Calculated properties

Measurements on Mo3Fe2O8 (P63mc) find an ordered moment of 4.6 μB (for Fe, 4.2 K, neutron powder diffraction). We ran BLYP on kamiokite (Mo3Fe2O8) and found that its m_spin(Fe) is 3.33 μB and its m_spin(Mo) is 0.06 μB. When orthorhombic silicon diselenide (structure from r2SCAN with the rVV10 vdW correction) is calculated with G0W0 from r2SCAN, the calculated smallest direct band-gap energy Eg,dir is 3.73 eV. In the lab, CuInS2 (I-42d) shows a = 5.517, c = 11.05 Å (tetragonal). When chalcopyrite CuInS2 (I-42d) is calculated with HSE06, the unit-cell edge length a is 5.550 Å and the unit-cell edge length c is 11.199 Å. When half-Heusler CoHfSb is calculated with AM05, the C33 is 304 GPa, the C44 is 80.5 GPa and the C66 is 80.5 GPa. We ran PBE on VMgLiO4 (Cmcm, orthorhombic) and found that its E_f is -2.5 eV atom⁻¹. In experiments on PbBr2 (Pnma), a = 8.059, b = 4.732, c = 9.54 Å (diffraction, on the paper's own axes). We ran HSE06+D3 on orthorhombic lead bromide and found that its unit-cell edge length a is 7.915 Å, its unit-cell parameter b is 4.699 Å and its unit-cell edge length c is 9.502 Å. In the lab, LuFeO3 (Pnma) shows a band gap of 2.06 eV (orthorhombic perovskite, powder, UV-vis absorbance). When orthorhombic LuFeO3 (Pnma) is calculated with optB88-vdW, the calculated bandgap is 0.5 eV. As measured, EuK2SiSe5 (P21/c) has a band gap of 2.0 eV (monoclinic). We ran B3LYP on EuK2SiSe5 (P21/c, monoclinic) and found that its calculated bandgap is 2.4 eV. Measurements on Au3Ba4Ge20 (Pm-3n) find a volume of 23.32 Å³/atom (diffraction). When Au3Ba4Ge20 (Pm-3n, cubic) is calculated with BLYP, the volume per atom is 26 Å³ per atom. Measurements on Cd2SnO4 (Pbam) find a volume of 12.51 Å³/atom (diffraction). When cadmium stannate (Cd2SnO4) (Pbam, orthorhombic) is calculated with HSE06, the volume per atom is 13 Å³ per atom. In the lab, CrBr3 (R-3) shows a saturation moment per atom of 0.7125 μB (single crystal, 2 K, magnetometry). When chromium tribromide (CrBr3) (R-3, rhombohedral) is calculated with r2SCAN+D3 (remark: D3 may have made this false), the net magnetization is 0.8 μ_B/atom. We ran r2SCAN0 on KSi2P3 (C2/c, monoclinic) and found that its E_f is -0.5 eV atom⁻¹. When double perovskite NbAlCa2O6 is calculated with revPBE+D3 (remark: of the electrons alone, at long wavelengths), the index of refraction (n) is 2.14 and the birefringence is 0.0187. Measurements on KOs2O6 (Fd-3m) find a = 10.099 Å (β-pyrochlore). When KOs2O6 (Fd-3m) is calculated with LDA, the unit-cell edge length a is 10.010 Å. When PtS2 (P-3m1) is measured, the formation enthalpy is -108.8 kJ/mol. We ran r2SCAN on 1T-platinum disulfide (P-3m1, trigonal) and found that its E_f is -0.5 eV atom⁻¹. We ran LDA on Au2Ho (I4/mmm, tetragonal) and found that its E_f is -0.9 eV atom⁻¹. We ran r2SCAN+D4 on zinc-blende manganese sulfide (remark: with HSE06's ε∞) and found that its frequency of the highest optical mode at Γ with LO–TO splitting is 354 cm^-1 and its LO(Γ) frequency is 354 cm^-1. We ran r2SCAN+rVV10, corrected for spin-orbit coupling on double perovskite AgTlCs2Br6 and found that its E_f is -1.2 eV atom⁻¹. Experiment gives NaAsSe2 (Pbca) a = 5.83, b = 24.27, c = 11.82 Å (diffraction, on the paper's own axes). When NaAsSe2 (Pbca, orthorhombic) is calculated with PBE, the unit-cell edge length a is 5.894 Å, the unit-cell parameter b is 25.055 Å and the unit-cell edge length c is 12.124 Å. When BiTaO4 (P-1) is measured, the band gap is 3.06 eV (powder, UV-vis diffuse reflectance). When orthorhombic bismuth tantalate is calculated with rVV10, the calculated bandgap is 2.8 eV. Experimentally, Zr5Si3 (P63/mcm) has a volume of 18.71 Å³/atom (diffraction). We ran r2SCAN+D3 on D88 Zr5Si3 and found that its volume per atom is 19 Å³ per atom. As measured, AlMnCu2 (Fm-3m) has a = 5.968 Å (β', D0_3). When AlMnCu2 Heusler alloy is calculated with HSEsol, the unit-cell edge length a is 5.945 Å. In the lab, NiCr2O4 (Fd-3m) shows a = 8.318 Å (cubic, X-ray diffraction). When NiCr2O4 (Fd-3m) is calculated with PBE+D3 (remark: D3 may have made this false), the unit-cell edge length a is 8.298 Å. Measurements on SrF2 (Fm-3m) find a = 5.78 Å. When cubic strontium fluoride is calculated with vdW-DF3-opt2, the unit-cell edge length a is 5.787 Å. We ran optB88-vdW on 1T-TiSe2 (P-3m1) (remark: without LO-TO splitting) and found that its highest Γ-point phonon frequency is 286 cm^-1. As measured, ZnF2 (P42/mnm) has a refractive index of 1.497 (rutile, single crystal). When rutile ZnF2 (P42/mnm) is calculated with RPBE (remark: of the electrons alone, at long wavelengths), the index of refraction (n) is 1.59 and the birefringence is 0.0372. We ran r2SCAN on BaSn2S5 (Pccn) and found that its E_f is -1.0 eV atom⁻¹. In experiments on La4FeSb2S10 (phase not stated), the optical gap is 1.0 eV. We ran HSE06 on La4FeSb2S10 (Pbcm) (on the r2SCAN structure) and found that its calculated bandgap is 2.0 eV. In the lab, FeCr2S4 (Fd-3m) shows a saturation moment per atom of 0.227 μB (spinel). When spinel iron chromium sulfide is calculated with revPBE+D3 (remark: D3 may have made this false), the net magnetization is 0.3 μ_B/atom. In experiments on TlCl (Pm-3m), the electronic permittivity is 4.76 (293 K). When B2 thallium chloride (structure relaxed with r2SCAN+D4) is calculated with r2SCAN, the optical dielectric constant is 4.97. We ran PBE0 on Cd4As2I3 (Pa-3, cubic) (structure from r2SCAN with the rVV10 vdW correction) and found that its calculated bandgap is 2.8 eV. When pyrochlore Re2Cd2O7 is calculated with LDA, the E_f is -1.6 eV atom⁻¹.